Computed values

formula; space group; system; theory; remark; result; experimental value
monoclinic ordered RuGe0.5Si0.5; P21; -; rev-vdW-DF2; doubtful: it includes the strain energy of another functional's geometry; formation energy per atom -0.41 eV per atom; -
tetragonal CaFeO2; P4/mmm; on the lattice of CaCuO2; RPBE; -; magnetic moment per atom 0.80 Bohr magnetons per atom; -
Ru3Co2Cu; Pm; -3% uniaxial strain along [010], other dimensions held; DFT-PBE; -; "avg. NN distance r_NN 2.516 angstrom; smallest first-neighbour distance of cobalt 2.475 angstrom; d_max from Co to its first coordination shell 2.742 angstrom"; -
monoclinic Ge2SiN4; Pm; +3% biaxial strain in the (001) plane, other dimensions held; DFT-PBEsol; -; "avg. NN distance r_NN 1.816 angstrom; smallest first-neighbour distance of nitrogen 1.759 angstrom; d_max from N to its first coordination shell 1.907 angstrom"; -
Ge2ScGaTe5; P3m1; -; rVV10; -; "volumetric mass density 5.606 g/cm3; avg. NN distance r_NN 2.864 angstrom; unit-cell edge length a 4.166 angstrom; c lattice constant 17.70 angstrom; average distance from the Sc site to its 6 nearest neighbors 2.950 angstrom"; -
monoclinic Co3PdGe4; Pm; -; PET-OMat-S (machine-learned potential); -; mean atomic volume 14.1 A^3/atom; -
cubic ordered PbZr0.5Ti0.5O3; Fm-3m; on the lattice of Ba2ZrTiO6; hybrid DFT (HSE06); -; theoretical E_g (direct) 3.846 eV; -
zinc-blende GaP; F-43m; -1% biaxial strain in the (001) plane; DFT-PBE; without LO-TO splitting; top zone-centre optical mode 349 cm-1; unstrained GaP (F-43m): highest zone-centre phonon 364.2 cm⁻¹ (far-infrared ellipsometry)
Janus SnSSe; P3m1; -1.2% biaxial strain in the (0001) plane; PBE+D3(BJ); -; "unit-cell edge length a 3.710 angstrom; c lattice constant 5.978 angstrom; volumetric mass density 5.355 g/cm3; avg. NN distance r_NN 2.631 angstrom; smallest first-neighbour distance of tin 2.602 angstrom; d_max from Sn to its first coordination shell 2.688 angstrom"; -
trigonal Ba2SrNb3O9; P-3m1; -; MACE-MPA-0 (machine-learned potential); -; formation energy per atom -2.91 eV per atom; -
monoclinic CdSbS2Br; C2/m; +3% uniaxial strain along [100], other dimensions held; HSE06@PBE; -; theoretical E_g (direct) 2.287 eV; -
TiSnS4; P3m1; -; PBE+D3(BJ); -; incompressibility 40 GPa; -
In3P2As; P3m1; -; DFT (LDA); -; mean atomic volume 25.6 A^3/atom; -
orthorhombic IrCo3; Cmc21; +1.6% biaxial strain in the (001) plane; DFT-PBE; -; "average DOS within approximately ±0.2 eV of the Fermi level 1.109 states/eV per atom; spin polarization near the Fermi level -29.39 %; largest atomic spin magnetic moment 1.780 μ_B; elastic strain energy 7.495 meV per atom; mean in-plane normal stress in the tension-positive convention 6.491 GPa"; -
hexagonal InAl3C3; P-6m2; -0.75% uniaxial strain along [1-100]; MACE-MPA-0 (machine-learned potential); -; mean atomic volume 13.6 A^3/atom; -
HfZrSnS6; P3m1; +2% biaxial strain in the (0001) plane, other dimensions held; HSE06@PBE; -; theoretical E_g (direct) 2.601 eV; -